{"compound": "NiAs-type PtSn", "space_group": "P63/mmc", "system": "-2% uniaxial strain along [11-20]", "method": "PBEsol", "remark": "without LO-TO splitting", "highest zone-center phonon frequency [cm-1]": 190}
{"compound": "Ga2CS", "space_group": "No. 156", "method": "LDA", "remark": "without LO-TO splitting", "highest zone-center phonon frequency [cm-1]": 641}
{"compound": "Al3ScN4", "space_group": "No. 25", "system": "on the lattice of GaAl3N4", "method": "r2SCAN", "remark": "without LO-TO splitting", "highest zone-center phonon frequency [cm-1]": 817}
{"compound": "Ba2YNbO6", "space_group": "Fm-3m", "system": "-0.5% biaxial strain in the (111) plane", "lab value": "unstrained Ba2YNbO6 (Fm-3m): highest zone-centre phonon 806 cm⁻¹ (powder, Raman)", "method": "PBE", "remark": "without LO-TO splitting", "highest zone-center phonon frequency [cm-1]": 781}
{"compound": "Sn3Zn2O5", "space_group": "I4/mmm", "method": "PBEsol", "remark": "without LO-TO splitting", "highest zone-center phonon frequency [cm-1]": 558}
{"compound": "Ga3InTe4", "space_group": "No. 156", "method": "PET-MAD-S 1.6+D3(BJ) (machine-learned potential)", "remark": "without LO-TO splitting", "highest zone-center phonon frequency [cm-1]": 291}
{"compound": "ZrHfSSe3", "space_group": "No. 156", "system": "+1.5% biaxial strain in the (0001) plane", "method": "optB88-vdW", "remark": "without LO-TO splitting", "highest zone-center phonon frequency [cm-1]": 300}
{"compound": "θ-TaN", "system": "-1.2% biaxial strain in the (0001) plane", "method": "PBEsol", "remark": "without LO-TO splitting", "highest zone-center phonon frequency [cm-1]": 569}